Calculated properties

B8 baria, uniaxial [1-100] strain of -0.8% by HSE06@PBE => calculated E_g 3.96 eV; vs experiment: unstrained BaO (Fm-3m): band gap 3.95 eV
Sr6N2BiP (Fm-3m, no. 225) by DFT (PBE) => calculated density 4.760 g/cc, mean nearest-neighbour (NN) spacing 2.801 Å, a-axis lattice constant 10.35 Å, average distance from the P site to its 12 nearest neighbors 3.658 Å
Sr2Na2CS (P-6, no. 174) by optB88-vdW (remark: doubtful: so small a gap may close between the k-points) => calculated E_g 0.10 eV
SnNiLaH2 (P63/mmc, no. 194), uniaxial [0001] strain of -3% by DFT-LDA => average DOS within approximately ±0.2 eV of the Fermi level 0.351 states/eV per atom
Al4Ga4Ni4Gd (I4/mmm, no. 139) by PBE+U => net magnetic moment μ 0.55 Bohr magnetons per atom
In2SeS (R3m, no. 160) by PBE+D3(BJ) (remark: without LO-TO splitting) => highest-frequency Γ mode without LO–TO splitting 266 cm-1
AgAu (P-6m2, no. 187) by DFT (PBEsol) (remark: doubtful) => mean magnitude of the group velocity on the Fermi surface 12.47 10⁵ m/s
NaCl-type sodium bromide, +1.5% (111) biaxial strain, out-of-plane dimension fixed by PET-MAD-S 1.6 (machine-learned potential) => strain energy E_s 1.916 meV atom⁻¹, average in-plane stress (σ_xx + σ_yy)/2 (tensile > 0) 0.751 GPa